Calculated properties

HSE06@PBE predicts that the (100) surface of GaAl4P3As2 [Imm2] (7.9 Å film) has a CBM depth below vacuum of 3.92 eV.
r2SCAN+rVV10 predicts that a nanosheet of Pt₃SSe₅ [R3] (N = 2 layers) (remark: doubtful) has a CBM depth below vacuum of 4.89 eV.
PBE0@PBE gives the (010) surface of monoclinic ZrO2 [P21/c] (10.4 Å film) a CBM depth below vacuum of 0.97 eV. As measured, ZrO2 (phase not stated) has an electron affinity of 2.07 eV.
HSE predicts that the (0001) surface plane of ScInO₃ [R3̄] (film thickness 4.7 Å) has a CBM depth below vacuum of 2.48 eV.
r²SCAN predicts that the (112̄0) surface plane of ZnCd₂Se₂Te [P3m1] (film thickness 4.4 Å) has a CBM depth below vacuum of 3.48 eV.
GGA-PBEsol gives the (110) surface plane of cubic zinc sulfide (film thickness 9.5 Å) a CBM depth below vacuum of 3.62 eV. Experiment gives the (110) surface of ZnS (F-43m) an electron affinity of 3.8 eV ((110) face, photoemission ionisation energy minus band gap).
HSE06@PBE predicts that the (112̄0) surface plane of GaBAsSb [R3m] (film thickness 7.7 Å) has a CBM depth below vacuum of 3.96 eV.
GGA-PBEsol predicts that the (110) surface plane of 3C-silicon carbide [F4̄3m] (film thickness: 10.9 Å, termination: H) has a CBM depth below vacuum of 3.37 eV.
r²SCAN gives a nanosheet of Si₃H a CBM depth below vacuum of 3.62 eV.
HSE06@PBE gives the (100) surface plane of lead bromide [P4₂/mnm] (film thickness 7.0 Å) (remark: doubtful: the step to a band edge, which was taken from another method's bands, may not hold here) a CBM depth below vacuum of 3.27 eV.
r²SCAN gives the (0001) surface plane of tin dioxide [P3₂21] (film thickness 12.5 Å) a CBM depth below vacuum of 5.48 eV. Experiment gives SnO2 (P42/mnm) an electron affinity of 4.8 eV.
GGA-PBE gives the (110) surface plane of zinc-blende boron phosphide (film thickness 19.2 Å) a CBM depth below vacuum of 4.88 eV.
revPBE gives the (001) surface plane of B1 potassium hydride (film thickness 5.6 Å) (remark: doubtful: the cell, or its vacuum, may be too small for this result) a CBM depth below vacuum of 0.75 eV.
HSE06+D3(BJ) predicts that the (001) surface of rock-salt BaSe [Fm-3m] (16.4 Å film) has a CBM depth below vacuum of 2.14 eV. When BaSe (cubic, Fm-3m) is measured, the electron affinity is 0.95 eV (298 K).
revPBE predicts that the (010) surface plane of Sn₃Ge₃SeS₂Te₃ [Cm] (film thickness 6.2 Å) has a CBM depth below vacuum of 3.69 eV.
GGA-PBE predicts that a nanosheet of PbGe₃SSe₂Te (remark: doubtful) has a CBM depth below vacuum of 3.24 eV.
GGA-PBEsol gives P_S in a sheet of MoSTe (14.3% P-doped) (remark: doubtful) a CBM depth below vacuum of 4.29 eV.
HSE gives the (112̄0) surface plane of Al₂AsSb [R3m] (film thickness 10.5 Å) a CBM depth below vacuum of 4.34 eV.
GGA-PBEsol predicts that the (110) surface plane of gallium phosphide (film thickness 3.9 Å) has a CBM depth below vacuum of 3.82 eV. As measured, it has an electron affinity of 3.74 eV ((110) face, photoemission ionisation energy less the band gap).
GGA-PBEsol gives the (112̄0) surface plane of alpha-lithium gallate (film thickness 4.3 Å) a CBM depth below vacuum of 3.34 eV.
revTPSS predicts that the (001) surface plane of tetragonal γ-lithium aluminate (film thickness 7.8 Å) has a CBM depth below vacuum of 2.34 eV.
GGA-PBE predicts that the (112̄0) surface plane of MgZnO₂ [P3m1] (film thickness 4.9 Å) has a CBM depth below vacuum of 3.46 eV.
r2SCAN+rVV10 predicts that a sheet of ZrSnS4 [P2/m] (3 layers) has a CBM depth below vacuum of 6.41 eV.
SCAN gives Sb_Bi× in a sheet of BiSbSeTe₂ (35-atom simulation cell) a CBM depth below vacuum of 4.57 eV.